YTa3O9 (P21/m) by HSE06 hybrid DFT -> calculated smallest direct gap 5.09 eV, calculated E_gap with SO coupling 4.89 eV
Li2BaTe2 (Pnma) by HSE06 hybrid DFT -> calculated smallest direct gap 2.47 eV
ErMnO3 (Pnma) by HSE06 hybrid DFT (remark: 4f levels left out) -> calculated smallest direct gap 2.87 eV; vs measured: ErMnO3 (hexagonal, P63cm): band gap 1.6 eV (approximate value)
enargite-type copper thiophosphate by HSE06 hybrid DFT -> calculated smallest direct gap 2.35 eV
stannite Cu2ZnSiTe4 (I-42m) by HSE06 hybrid DFT -> calculated smallest direct gap 1.11 eV; vs measured: band gap 1.47 eV (tetragonal)
LiTlS (P4/nmm) by HSE06 hybrid DFT -> calculated smallest direct gap 1.95 eV
Ca3MoO6 (R-3) by HSE06 hybrid DFT -> calculated smallest direct gap 4.02 eV
Mn3Ga2O8 (C2/m) by HSE06 hybrid DFT -> calculated smallest direct gap 3.07 eV
Mg2Cd2TeSe3 (C2) by HSE06 hybrid DFT -> calculated smallest direct gap 2.38 eV
orthorhombic perovskite samarium orthoferrite by HSE06 hybrid DFT (remark: 4f levels left out) -> calculated smallest direct gap 3.62 eV; vs measured: optical gap 2.06 eV
KY2CuS4 (Cmcm) by HSE06 hybrid DFT -> calculated smallest direct gap 2.08 eV
defect chalcopyrite magnesium gallium selenide by HSE06 hybrid DFT -> calculated smallest direct gap 2.97 eV; vs measured: band gap 2.96 eV (defect chalcopyrite-like, tetragonal, powder, 300 K, UV-Vis-NIR diffuse reflectance)
La3YO6 (Ia-3) by HSE06 hybrid DFT -> calculated smallest direct gap 4.77 eV, calculated E_gap with SO coupling 4.51 eV
manganese bismuth telluride (R-3m) by HSE06 hybrid DFT -> calculated smallest direct gap 1.19 eV; vs measured: band gap 0.17 eV (single crystal, 30 K, infrared interband onset)
ordered Cd0.2Zn0.8Se (I-4m2) by r2SCAN+rVV10 -> calculated smallest direct gap 1.59 eV; vs measured: Cd0.2Zn0.8Se (alloy, zincblende, F-43m): band gap 2.37 eV (film, 300 K, spectroscopic ellipsometry)
lithium rhodanide (Pnma) by HSE06 hybrid DFT -> calculated smallest direct gap 4.96 eV
AsPO5 (P212121) by HSE06 hybrid DFT -> calculated smallest direct gap 4.57 eV
Sc3VO6 (Ia-3) by r2SCAN+U+rVV10 -> calculated smallest direct gap 1.74 eV
Ca5Si2N6 (C2/c) by HSE06 hybrid DFT -> calculated smallest direct gap 3.54 eV
zinc telluride (P6422) by HSE06 hybrid DFT -> calculated smallest direct gap 1.43 eV, calculated E_gap with SO coupling 1.27 eV; vs measured: ZnTe (F-43m): band gap 2.3 eV (300 K), band gap 2.26 eV (298 K)
Ba2MnTe3 (Pnma) by HSE06 hybrid DFT -> calculated smallest direct gap 2.05 eV, calculated E_gap with SO coupling 1.92 eV
Na3BiO4 (P2/c) by HSE06 hybrid DFT -> calculated smallest direct gap 2.73 eV; vs measured: band gap 2.61 eV (monoclinic, powder)
SrAl2As2O7 (R32) by HSE06 hybrid DFT -> calculated smallest direct gap 5.71 eV
Cu2Mn3O8 (C2/m) by HSE06 hybrid DFT -> calculated smallest direct gap 2.76 eV, calculated density 5.34 g/cm³, decomposition energy (negative if stable) -8 meV atom⁻¹; vs measured: density 5.23 g/cm³ (monoclinic, single crystal, directly measured density, not X-ray)